Simulation summary

formula; space group; case; experimental value; method; remark; result
RuCuAl4; R-3m, rhombohedral; (11-20)-oriented surface, 6.1 Å slab; -; DFT-LDA; -; calculated band gap 0.0 eV
beta-germanium nitride; P6_3/m, hexagonal; neutral germanium-site vacancy (VGe), 28-atom host supercell; -; BLYP+D3; -; "net spin moment of the cell 4 μB; largest spin moment on one atom 0.883 μB"
HfSiC2; P3m1; (11-20) surface, 6.6 Å film; -; DFT (PBEsol); -; electron affinity 2.8 eV
LiRh2As; Fm-3m, cubic; (110)-oriented surface, 8.3 Å slab; -; DFT (PBEsol); -; work function 4.1 eV
GeSi3C3Sn; P3m1, trigonal; neutral silicon-site vacancy (VSi) (next to 4 C), 32-atom host supercell; -; PBE+D3(BJ); -; density of states within about 0.4 eV of the Fermi level 0.162 states/eV per atom
GeSi4C; Cm, monoclinic; -; -; DFT-LDA; doubtful: it includes the strain energy of another functional's geometry; energy of formation 0.2 eV per atom
ordered Sn0.25Ge0.25Si0.5O2; Pm, monoclinic; -; -; DFT (PBEsol); -; volume 9 Å³ per atom
CuAg2TeS3Cl; Cm; -; -; AM05; -; volume 23 Å³ per atom
zinc selenide; -; (110)-oriented surface, 10.1 Å slab; surface energy 0.6 J/m² ((110) face, fracture energy, fracture experiments); DFT (PBE); -; surface energy 0.3 J/m²
ordered ZnS0.5Se0.5; Pmc2_1, orthorhombic; (010)-oriented surface, 13.4 Å slab; -; PBE0@PBE; doubtful: differences from other cells or methods may come from unequal k-meshes, smearings or other settings; calculated smallest direct gap 3.535 eV
ordered Cd0.5Zn0.5S; R3m, rhombohedral; -; -; DFT (PBEsol); -; volume 22 Å³ per atom
4Hb-tantalum diselenide; -; -; volume 21.67 Å³/atom (diffraction); DFT-LDA; -; volume 20 Å³ per atom
PtSeTe; P3m1; (11-20) surface, 9.8 Å film; -; DFT (PBEsol); -; "mean distance to the nearest neighbour 2.496 Å; distance between the film's outermost nuclei 7.507 Å; shortest distance between two atoms 2.428 Å"
magnesium metagermanate; C2/m, monoclinic; (100)-oriented surface, 10.7 Å slab; -; DFT (PBEsol); -; electron affinity 4.6 eV
Ta2Mo2O11; R-3m; -; a = 5.625, c = 25.151 Å (296 K, powder X-ray diffraction); PBE+D3(BJ); -; "lattice constant a 5.672 Å; lattice constant c 25.36 Å; density 5.145 g/cm³; mean distance to the nearest neighbour 1.812 Å; mean distance from Mo to its 4 nearest neighbours 1.772 Å"
Hf2Zr4Ni3Pt3Ge6; P-4m2, tetragonal; -; -; PET-OMat-S (machine-learned potential); -; volume 18 Å³ per atom
SnSTe; -; isolated sheet; -; RPBE+D3; -; work function 5.0 eV
PdNi2; C2/c, monoclinic; (001)-oriented surface, 6.3 Å slab; -; vdW-DF; -; work function 5.0 eV
ThReB4; Cmmm; Fe substituting for Re, 1 in 4; -; SevenNet-0 (machine-learned potential); -; substitution energy 0.2 eV
Bi2Te2S; R-3m, rhombohedral; isolated sheet, 2-layer; -; HSE06@PBE; -; ionization potential 5.2 eV
arsenic(III) sulfide; P2_1/c, monoclinic; isolated sheet, 1L nanosheet; -; r2SCAN+rVV10; -; electron affinity 3.8 eV
Ca2In; Pnma, orthorhombic; (010)-oriented surface, 10.6 Å slab; -; r2SCAN meta-GGA; -; work function 3.1 eV
PtPb4; P4/nbm, tetragonal; (101)-oriented surface, 6.7 Å slab; -; DFT (PBE); doubtful; density of states within about 0.2 eV of the Fermi level 0.302 states/eV per atom
ordered Ga0.4Al0.6As; -; (100) surface slab, ~8 Å thick ({110} of the parent cubic lattice), outermost As replaced by Sb; -; DFT (PBEsol); -; calculated smallest direct gap 0.551 eV